* AgBaSb [P63/mmc]: r²SCAN+rVV10 (remark: without LO-TO splitting) highest-frequency Γ mode without LO–TO splitting 147 cm-1
* β-selenious anhydride: r²SCAN+rVV10 average linear thermal expansion coefficient at room temperature 29.0 ×10⁻⁶ K⁻¹, Grüneisen parameter γ at room temperature 0.98, thermal pressure coefficient at room temperature 2.2 MPa/K, relative volume increase due to zero-point motion 1.06 % of volume, equilibrium volume at room temperature 14.35 Å^3/atom, ρ(300 K) 4.28 g/cm3 [observed: SeO2 (P42/mbc): volume = 14.65 Å³/atom (173 K, diffraction); SeO2 (downeyite, P42/mbc): density = 4.161 g/cm³ (X-ray)]
* Ba2MnO3 [C2/c], at 300 K: r²SCAN+U lattice thermal conductivity along the a axis within a single 100 nm grain 1.3 W m⁻¹ K⁻¹, κL along b in a single 100 nm grain 1.5 W m⁻¹ K⁻¹, κL ∥ c (within one 100 nm grain) 1.7 W m⁻¹ K⁻¹
* bismuth orthotantalate [P-1], holes in the valence band: HSE06 with spin–orbit coupling highest power factor normalised by the relaxation time at room temperature 7.4 ×10¹⁰ W/(m K² s), highest power factor normalised by the relaxation time at 600 K 12 ×10¹⁰ W/(m K² s), highest power factor normalised by the relaxation time at 900 K 15 ×10¹⁰ W/(m K² s)
* Zn2In2S5 [R3m]: HSE06 with spin–orbit coupling thermopower S (undoped, T = 600 K) -426 μV K⁻¹, thermopower S (undoped, T = 900 K) -270 μV K⁻¹
* ordered Sc2Te2.5S0.5 [C2/m]: r²SCAN with spin–orbit coupling (remark: The undoped crystal's own electrons and holes change the coefficient by 10 μV/K or more up to 10²¹ per cm³ at 300 K, up to 10²¹ at 600 K and up to 10²¹ at 900 K, and the second set's often at heavier doping and lower temperature too. Those values, of which some even have their sign reversed, hang on the overlap, and on giving electrons and holes the same relaxation time. r2SCAN can close a real gap) electrical conductivity per relaxation time σ/τ of the undoped material in its most conductive direction at room temperature 58 ×10¹⁸ per Ω m s, electrical conductivity per relaxation time σ/τ of the undoped material in its most conductive direction at 600 K 64 ×10¹⁸ per Ω m s, electrical conductivity per relaxation time σ/τ of the undoped material in its most conductive direction at 900 K 71 ×10¹⁸ per Ω m s, relaxation-time-normalized conductivity at room temperature (undoped, second-highest principal value) 40 ×10¹⁸ per Ω m s, relaxation-time-normalized conductivity at 600 K (undoped, second-highest principal value) 42 ×10¹⁸ per Ω m s, relaxation-time-normalized conductivity at 900 K (undoped, second-highest principal value) 45 ×10¹⁸ per Ω m s
* CdAg2GeS4 [Pna21]: r²SCAN vibrational Helmholtz energy A_vib at 50 K 32 meV per atom, vibrational Helmholtz energy A_vib at 100 K 26 meV per atom, vibrational Helmholtz energy A_vib at 200 K 3 meV per atom, vibrational Helmholtz energy A_vib at 298 K -31 meV per atom, vibrational Helmholtz energy A_vib at 600 K -175 meV per atom, vibrational Helmholtz energy A_vib at 1000 K -426 meV per atom
* Sc4GeTe3 [Cmmm]: PBEsol with spin–orbit coupling unscreened plasma frequency 3.4 eV, vF,rms 0.46 ×10⁶ m/s, logarithmic average phonon frequency ω_log 16 meV, α²F(ω)/ω-weighted RMS phonon energy 20 meV, λ⟨ω²⟩ 110 meV², phonon energy ħω where cumulative λ(ω) reaches λ/2 21 meV
* Bi2Sb2S3 [R-3m], free carriers (electrons): r²SCAN with spin–orbit coupling (remark: The undoped crystal's own electrons and holes change the coefficient by 10 μV/K or more up to 10¹⁸ per cm³ at 300 K, up to 10¹⁹ at 600 K and up to 10²⁰ at 900 K, and the second set's often at heavier doping and lower temperature too. Those values hang on the gap, and on giving electrons and holes the same relaxation time. r2SCAN usually makes a gap too narrow. HSE06 gives these bands a gap of 0.20 eV) Seebeck coefficient at 900 K and a carrier concentration of 1e+18 cm⁻³ -40 μV K⁻¹, Seebeck coefficient at 900 K and a carrier concentration of 1e+19 cm⁻³ -59 μV K⁻¹, Seebeck coefficient at 900 K and a carrier concentration of 1e+20 cm⁻³ -168 μV K⁻¹, Seebeck coefficient at 900 K and a carrier concentration of 1e+21 cm⁻³ -99 μV K⁻¹
* lithium hydrazinium tetrafluoroberyllate [Pna21]: r²SCAN refractive index for light polarized along the a axis 1.414, refractive index for light polarized along the b axis 1.424, refractive index nc (E ∥ c) 1.427 [observed: refractive index = 1.3983 (at 1064 nm, middle principal value), refractive index = 1.3999 (single crystal, at 577 nm, least principal value)]
* Ge2Se3S [Cm]: r²SCAN and r²SCAN+rVV10 electronic dielectric constant 5.40, ε_ionic 1.60, refractive index n 2.32, double refraction 0.582, below-gap reflectance 0.159, electronic polarizability αe 24.1 Å³ per formula unit
* Cu2CdSiTe2S2 [C2]: r²SCAN dNN(Si–S) 2.17 Å, dNN(Cu–S) 2.30 Å, dNN(Si–Te) 2.53 Å, dNN(Cd–S) 2.59 Å
* Au3Rb5O2 [Pbam]: r²SCAN+rVV10 vibrational Helmholtz energy A_vib at 50 K 20 meV per atom, vibrational Helmholtz energy A_vib at 100 K 10 meV per atom, vibrational Helmholtz energy A_vib at 200 K -24 meV per atom, vibrational Helmholtz energy A_vib at 298 K -69 meV per atom, vibrational Helmholtz energy A_vib at 600 K -251 meV per atom, vibrational Helmholtz energy A_vib at 1000 K -552 meV per atom
* TbCsS2 [R-3m], evaluated at temperature T = 600 K: r²SCAN+rVV10 cubic anharmonic force as a percentage of the harmonic force at classical thermal displacements 29, percentage share of four-phonon interactions in the scattering of heat-conducting phonons 20, percentage of κ_lat carried by phonon coherences 5
* ZnBeGe2As4 [I-4]: r²SCAN mean onsite force constant of the beryllium atoms 117 N/m, mean onsite force constant of the zinc atoms 120 N/m, mean onsite force constant of the germanium atoms 193 N/m, mean onsite force constant of the arsenic atoms 178 N/m
* orthorhombic CuSrO2: r²SCAN mass-specific isochoric heat capacity at 298 K 0.458 J g⁻¹ K⁻¹
* MnCr2S4 [C2/m]: r²SCAN mean onsite force constant of the manganese atoms 73 N/m, mean onsite force constant of the chromium atoms 181 N/m, mean onsite force constant of the sulfur atoms 142 N/m
* BaNb2O3(PO4)2 [R-3c], at 300 K: r²SCAN median mean free path of heat-carrying phonons 3.8 nm, median heat-carrier speed 2.1 km s⁻¹, thermal-conductivity-weighted median phonon lifetime 1.9 ps
* BaMgVF6 [P-31c], at 300 K: r²SCAN+U frequency at 50% cumulative lattice thermal conductivity 45 cm-1, frequency at 90% cumulative lattice thermal conductivity 169 cm-1
* strontium cerium oxide [Pnma], evaluated at temperature T = 300 K: r²SCAN median mean free path of heat-carrying phonons 32 nm, median heat-carrier speed 2.8 km s⁻¹, thermal-conductivity-weighted median phonon lifetime 7.4 ps
* HgCd3Te4 [I-42m]: r²SCAN+rVV10 mean onsite force constant of the mercury atoms 62 N/m, mean onsite force constant of the cadmium atoms 76 N/m, mean onsite force constant of the tellurium atoms 105 N/m
* CuIrSiS4 [Imma]: r²SCAN rms atomic displacement of copper per Cartesian direction at 0 K 0.047 Å, rms atomic displacement of iridium per Cartesian direction at 0 K 0.026 Å, rms atomic displacement of silicon per Cartesian direction at 0 K 0.047 Å, rms atomic displacement of sulfur per Cartesian direction at 0 K 0.043 Å
* FeSnP2O8 [P21/m]: HSE electronic dielectric constant 2.94, refractive index n 1.71, double refraction 0.027, below-gap reflectance 0.069, electronic polarizability αe 13.6 Å³ per formula unit
* NiYGe3 [Cmmm]: r²SCAN phonon energy at 50% accumulation of the 77 K electrical resistivity 12 meV